r2SCAN+U predicts that molybdenum trioxide (MoO3) in Pc has a volume of 13.3 Å³ per atom. When MoO3 (Pnma) is measured, the volume is 12.69 Å³/atom (diffraction).

r2SCAN+U predicts that MnTiO4 in I41md has a volume of 9.9 Å³ per atom.

r2SCAN gives Cs2HfWB2O9 in P212121 a volume of 18.0 Å³ per atom.

r2SCAN+U predicts that V2P2O7 in P21/c has a volume of 11.1 Å³ per atom.

r2SCAN+U gives CoMnO2 in I-42d a volume of 12.5 Å³ per atom.

r2SCAN+rVV10 gives LiMgGa2AlTe4 in P21/c a volume of 29.8 Å³ per atom.

r2SCAN predicts that BaCa2LaIr in P4/mmm has a volume of 40.5 Å³ per atom.

r2SCAN predicts that RbZn2Sb2 in I4/mmm has a volume of 29.0 Å³ per atom.

r2SCAN gives strontium orthosilicate (Sr2SiO4) in Pnma a volume of 16.0 Å³ per atom.

r2SCAN gives monoclinic WO2 in P21/c a volume of 11.1 Å³ per atom. In the lab, it shows a volume of 11.09 Å³/atom (diffraction).

r2SCAN gives Sm2LuSi6N11 in P4bm a volume of 11.9 Å³ per atom.

r2SCAN gives CmFeB in P4/nmm a volume of 16.1 Å³ per atom.

r2SCAN+rVV10 gives CdGe6Te7 in R3m a volume of 27.9 Å³ per atom.

r2SCAN+rVV10 gives Be5PoTe4 in I-4 a volume of 22.9 Å³ per atom.

r2SCAN gives Fe3Ga2 in R-3m a volume of 13.7 Å³ per atom.

r2SCAN+rVV10 gives YAg3Te3 in R-3 a volume of 27.2 Å³ per atom.